First-principles data

DFT (r2SCAN) predicts that Pb6SSe5 (space group C2/m) (-1% biaxial strain in the (100) plane) has a volume of 28.7 Å3/atom.
PET-OMAD-S (machine-learned potential) gives Ca4O3S (space group I-42m) (at 12 GPa) a volume of 15.1 Å3/atom.
DFT (LDA) predicts that TiSiC2 (space group P-4m2) has a volume of 11.4 Å3/atom.
optB88-vdW predicts that PtRhCuAl (space group P42/mmc) has a volume of 13.7 Å3/atom.
DFT-PBEsol gives ordered In0.5Ga0.5Sb (space group P3m1) a volume of 31.6 Å3/atom.
DFT (LDA) predicts that MgHg2Zn3Te6 (space group P3m1) has a volume of 30.1 Å3/atom.
DFT (r2SCAN) predicts that ordered In0.5Al0.25Ga0.25Se (space group P1) has a volume of 27.5 Å3/atom.
DFT-PBEsol gives RhPdZnAl (space group P4mm) (+3% uniaxial strain along [110]) a volume of 13.6 Å3/atom.
DFT-PBEsol gives Sr2BiTaO6 (space group R-3) a volume of 14.7 Å3/atom.
Experiment gives AuSn2 (Pbca) a volume of 23.72 Å³/atom (diffraction). DFT-PBEsol gives AuSn2 (space group I4/mcm) a volume of 23.2 Å3/atom.
DFT (r2SCAN) predicts that CuGa2S3Br (space group Cm) has a volume of 21.6 Å3/atom.
DFT (r2SCAN) predicts that InAl2N2P (space group Cm) has a volume of 15.2 Å3/atom.
PET-OMat-S (machine-learned potential) gives ordered K0.5Na0.5CuSe (space group P-3m1) a volume of 22.6 Å3/atom.
DFT-PBEsol predicts that γ′-trinickel aluminide (-1% uniaxial strain along [001]) has a volume of 10.9 Å3/atom.
Stillinger-Weber (force field) gives ordered Hg0.75Cd0.25S0.5Se0.5 (space group Cmm2) a volume of 26.5 Å3/atom.
HSEsol+SOC gives RbKAuAs (space group Ama2) a volume of 30.3 Å3/atom.
hybrid DFT (HSE06) gives ordered PbSe0.8Te0.2 (space group C2/m) (-0.75% uniaxial strain along [001]) a volume of 30.3 Å3/atom.
hybrid DFT (HSE06) predicts that SnGeSiO6 (space group P312) (-3% biaxial strain in the (0001) plane) has a volume of 9.2 Å3/atom.
Experimentally, Cs2MgH4 (Pnma) has a volume of 23.59 Å³/atom (diffraction). AM05 predicts that Cs2MgH4 (space group I4/mmm) has a volume of 19.9 Å3/atom.
r²SCAN+rVV10 gives InGa3AsBi3 (space group Amm2) a volume of 30.6 Å3/atom.
Experiment gives Nb5Ni (Fd-3m) a volume of 16.44 Å³/atom (diffraction). hybrid DFT (HSE06) predicts that Nb5Ni (space group Cmmm) has a volume of 16.6 Å3/atom.
hybrid DFT (HSE06) predicts that Cr3PtN (space group Pm-3m) (remark: not the ground state; doubtful) has a volume of 10.9 Å3/atom.
Experimentally, YNi2Si2 (I4/mmm) has a volume of 14.97 Å³/atom (diffraction). BEEF-vdW gives YNi2Si2 (space group I4/mmm) a volume of 15.1 Å3/atom.
SCAN0 gives NaHS (sodium bisulfide) (space group I4/m) a volume of 17.2 Å3/atom.
hybrid DFT (HSE06) gives Y2ZrZn3 (space group C2/m) a volume of 21.4 Å3/atom.
DFT (r2SCAN) gives ordered AlP0.25As0.5Sb0.25 (space group R3m) a volume of 23.8 Å3/atom.
DFT-PBEsol predicts that Ga5AlP4Sb2 (space group Pmm2) (-1.5% biaxial strain in the (001) plane) has a volume of 22.3 Å3/atom.
BEEF-vdW predicts that HfPtCu2 (space group P4/mmm) has a volume of 15.7 Å3/atom.
When NiCu2Zn (P4/mmm) is measured, the volume is 12.01 Å³/atom (diffraction). mBEEF gives NiCu2Zn (space group Fm-3m) a volume of 11.6 Å3/atom.
r²SCAN+D3(BJ) predicts that KLiGeF6 (space group P312) has a volume of 14.2 Å3/atom.
PET-MAD-S 1.6 (machine-learned potential) gives Ba3PdO4 (space group I4/mmm) a volume of 18.1 Å3/atom.
MACE-MPA-0 (machine-learned potential) predicts that Ta2MoCB2 (space group Pm) has a volume of 11.5 Å3/atom.